crystal; space group; case; functional; remark; result; measured
RbCsTe; P4/nmm; under biaxial strain of +3% in the (001) plane; DFT-PBEsol; -; "softest optical mode frequency at q = 0 (negative if unstable) 38.06 cm-1; relative permittivity εr (electronic contribution, averaged over directions) 3.570; mean long-wavelength refractive index 1.889; linear birefringence (e-ray index minus o-ray index) -0.011"; -
TiSiC₂; P6₃mc; under biaxial strain of -3% in the (10-10) plane; PBEsol on HSE06 bands + spin-orbit coupling; -; "Tr(μh)/3 at T = 300 K 192.3 cm² V⁻¹ s⁻¹; μh (strain-plane average, 300 K) 203.0 cm² V⁻¹ s⁻¹; hole mobility perpendicular to the strained plane at 300 K 170.9 cm² V⁻¹ s⁻¹"; -
Ga₂In₂AsP₃; P3m1; -; DFT-HSE06; without LO-TO splitting; highest optical phonon frequency at Γ 368 cm-1; -
Zn₂K₃RbAs₂H₂; Pm; uniaxial strain ε = -1.2% along [001]; DFT-PBEsol; -; calculated bandgap energy 1.62 eV; -
GaNi₂Y; P6₃/mmc; -; SevenNet-0 (machine-learned potential); without LO-TO splitting; highest optical phonon frequency at Γ 222 cm-1; -
LaTi2In3; P4/mmm; -; DFT-HSE06; -; calculated bandgap energy 0.00 eV; -
PbAt2; P63mc; -1.2% uniaxial strain along [11-20]; r2SCAN+rVV10; -; average transverse strain 0.343 %; -
Ni₃O₈; R-3; -; LAK; not the ground state; magnetization M 0.36 Bohr magnetons per atom; -
La2Pd2PBiO2; P4mm; -; DFT-HSE06; -; atomic volume 19.6 Å3/atom; -
rock-salt CdO; -; (110) biaxial strain, ε∥ = -2.25%, ε⊥ = 0; DFT-HSE06; -; softest optical mode frequency at q = 0 (negative if unstable) 271.9 cm-1; -
ZnPt₂Ba₂; Immm; -; r2SCAN+D3(BJ)-ATM; -; electronic density of states near the Fermi level (within about 0.2 eV) 0.572 states/eV per atom; -
CuAuRhY; Pmmm; at the lattice parameters of YRhAuAg; DFT-HSE06; -; calculated bandgap energy 0.00 eV; -
CdZn3SeTe3; Amm2; +0.5% biaxial strain in the (010) plane; DFT-r2SCAN; -; low-frequency dielectric constant 10.6; -
Ti3MoSi2; P4/mmm; -; DFT-r2SCAN; -; ρ0 × λ (∥ c) 17.27 10⁻¹⁶ Ω m²; -
Bi₃Sr₆IBr₂; C2/m; under biaxial strain of +3% in the (001) plane; MACE-MPA-0 (machine-learned potential); -; atomic volume 41.9 Å3/atom; -
AlGa₃N₂P₂; Cm; -; PET-OMAD-S (machine-learned potential); without LO-TO splitting; highest optical phonon frequency at Γ 553 cm-1; -
MoCuO₄-III; -; under biaxial strain of -4.5% in the (010) plane; HSE12; not the ground state; atomic volume 10.8 Å3/atom; unstrained MoCuO4 (P-1): volume 11.13 Å³/atom (diffraction)
SnTiO₄; I-4m2; -; DFT-HSE06; -; calculated bandgap energy 4.00 eV; -
GaYCO; R-3m; -; DFT-PBEsol; -; softest optical mode frequency at q = 0 (negative if unstable) 87.74 cm-1; -
IrW₃; Pm-3n; -; DFT-r2SCAN; doubtful; softest optical mode frequency at q = 0 (negative if unstable) 86.61 cm-1; -
HgZn₂O₃; R-3m; -; DFT (LDA); doubtful; hole effective mass mh* harmonically averaged over directions 1.049 m0; -
Ru₂HfSi₂; I4/mmm; -; DFT-r2SCAN; -; "basal-plane ρe-ph at 300 K 26.54 μΩ·cm; ρc (phonon-limited, 300 K) 14.11 μΩ·cm; EPC constant λ 0.438; electron mean free path at 300 K 6.700 nm"; -
MoHfB₂; Amm2; at the lattice parameters of TaMoB₂; DFT-PBEsol; -; "electronic density of states near the Fermi level (within about 0.2 eV) 0.153 states/eV per atom; average vF 4.520 10⁵ m/s; Drude plasma energy ħω_p averaged over directions 3.046 eV; ⟨ρλ⟩ (orientational average) 30.06 10⁻¹⁶ Ω m²"; -
V₂HfN; P4/nmm; -; SevenNet-l3i5 (machine-learned potential); -; compression modulus 193 GPa; -